{"compound": "tetragonal germanium disulfide", "space_group": "P42/mnm", "method": "DFT-PBE", "V/N [Å3/atom]": 20.8, "measured": "GeS2 (I-42d): volume = 22.88 Å³/atom (diffraction)"}
{"compound": "trigonal PtSnSe4", "space_group": "P-3m1", "system": "(0001) plane strained biaxially by +1.5%", "method": "rVV10", "V/N [Å3/atom]": 24.4}
{"compound": "trigonal Sn3TiS5Se3", "space_group": "P3m1", "system": "uniaxial ε_[1-100] = +2.4%, ε⊥ = 0", "method": "PBE+D3(BJ)", "remark": "doubtful: the cells may differ in a second way, such as a distortion that only some of them made, so their differences needn't come from the stated change", "theoretical lowest direct bandgap [eV]": 0.399}
{"compound": "IrPtO4", "space_group": "Pmmm", "system": "-1.5% biaxial strain in the (001) plane, other dimensions held", "method": "MACE-MPA-0 (machine-learned potential)", "strain energy [meV/atom]": 9.365, "mean in-plane normal stress in the tension-positive convention [GPa]": -9.373}
{"compound": "monoclinic ordered Zr0.25Ti0.75O2", "space_group": "P2", "system": "under uniaxial strain of -0.8% in the [001] direction", "method": "MACE-MPA-0 (machine-learned potential)", "strain energy [meV/atom]": 0.499, "uniaxial stress (tension positive) [GPa]": -1.793}
{"compound": "monoclinic CdMg2Cl6", "space_group": "C2/m", "method": "GLLB-SC", "electron band mass [m_0]": 0.70}
{"compound": "orthorhombic AlGaPAs", "space_group": "Pmm2", "system": "under uniaxial strain of -2.4% in the [010] direction", "method": "DFT-PBEsol", "harmonic average of the effective mass of holes over crystal directions [m_0]": 0.212, "strain energy [meV/atom]": 4.915, "uniaxial stress (tension positive) [GPa]": -3.023}
{"compound": "Hf2Nb3SiCN3", "space_group": "Imm2", "method": "PET-MAD-S 1.6 (machine-learned potential)", "ΔHf [eV/atom]": -1.00}